First-principles data

Formula, Symmetry, experiment, Method, Remark, Result
rhombohedral LiFeS₂, R3, -, r²SCAN, -, largest atomic magnetic moment 3.47 μB; net magnetization 0.00 T; ferromagnetic stabilization energy relative to the lowest competing magnetic order -440 meV per magnetic atom
tetragonal YbFe₄Al₈, I4/mmm, -, r²SCAN, -, largest atomic magnetic moment 2.04 μB; net magnetization 0.46 T; magnitude of the spin polarization at the Fermi level 44 %; ferromagnetic stabilization energy relative to the lowest competing magnetic order 17 meV per magnetic atom
EuPt2, Fd-3m, "ordered moment 7 μB (single crystal, for Eu, magnetization), net moment 2.33 μB/atom (by magnetisation measurements, on a single crystal)", r²SCAN, -, largest atomic magnetic moment 6.82 μB; net magnetization 1.41 T; magnitude of the spin polarization at the Fermi level 37 %; ferromagnetic stabilization energy relative to the lowest competing magnetic order 29 meV per magnetic atom
pyrite-type MnSe₂, Pa-3, "ordered moment 5 μB (cubic, for Mn, 4.2 K); MnSe2 (P-3m1): saturation moment per atom 1.3 μB (monolayer, film, approximate, MBE-grown on GaSe-seeded GaAs)", r²SCAN+rVV10, -, largest atomic magnetic moment 4.31 μB; net magnetization 0.00 T; ferromagnetic stabilization energy relative to the lowest competing magnetic order -114 meV per magnetic atom
Li3NiFe2O6, P-1, -, r²SCAN+U, -, largest atomic magnetic moment 3.96 μB; net magnetization 0.00 T; ferromagnetic stabilization energy relative to the lowest competing magnetic order -6 meV per magnetic atom
rhombohedral Sr₄Ni₂V₂O₁₁, R-3m, -, r²SCAN+U, -, largest atomic magnetic moment 1.59 μB; net magnetization 0.00 T; ferromagnetic stabilization energy relative to the lowest competing magnetic order -131 meV per magnetic atom
tetragonal Gd₅Cu₁₀Ge₃Si₇, I4mm, -, r²SCAN+rVV10, the magnetic order is undecided, largest atomic magnetic moment 7.07 μB; net magnetization 1.03 T; magnitude of the spin polarization at the Fermi level 1 %; ferromagnetic stabilization energy relative to the lowest competing magnetic order 1 meV per magnetic atom
cubic CoCrTe, F-43m, -, PBEsol, -, largest atomic magnetic moment 2.75 μB; net magnetization 0.73 T; magnitude of the spin polarization at the Fermi level 100 %; ferromagnetic stabilization energy relative to the lowest competing magnetic order 139 meV per magnetic atom
rhombohedral Tl₂MgMnO₆, R-3, -, r²SCAN, -, largest atomic magnetic moment 2.49 μB; net magnetization 0.00 T; ferromagnetic stabilization energy relative to the lowest competing magnetic order -17 meV per magnetic atom
orthorhombic NaMnFeH₇, Imm2, -, PBE, -, largest atomic magnetic moment 3.37 μB; net magnetization 0.74 T; magnitude of the spin polarization at the Fermi level 100 %; ferromagnetic stabilization energy relative to the lowest competing magnetic order 0.0 meV per magnetic atom
hexagonal NdMnCo₃B, P6/mmm, -, r²SCAN, 4f moments left out, largest atomic magnetic moment 3.49 μB; net magnetization 0.00 T; magnitude of the spin polarization at the Fermi level 0.0 %; ferromagnetic stabilization energy relative to the lowest competing magnetic order -14 meV per magnetic atom
BiMnO3, Pnma, "BiMnO3 (monoclinic perovskite, C2): ordered moment 3.2 μB (for Mn, 20 K, neutron powder diffraction); BiMnO3 (perovskite): saturation moment per atom 0.72 μB", r²SCAN+U, -, largest atomic magnetic moment 3.39 μB; net magnetization 0.77 T; ferromagnetic stabilization energy relative to the lowest competing magnetic order 10.6 meV per magnetic atom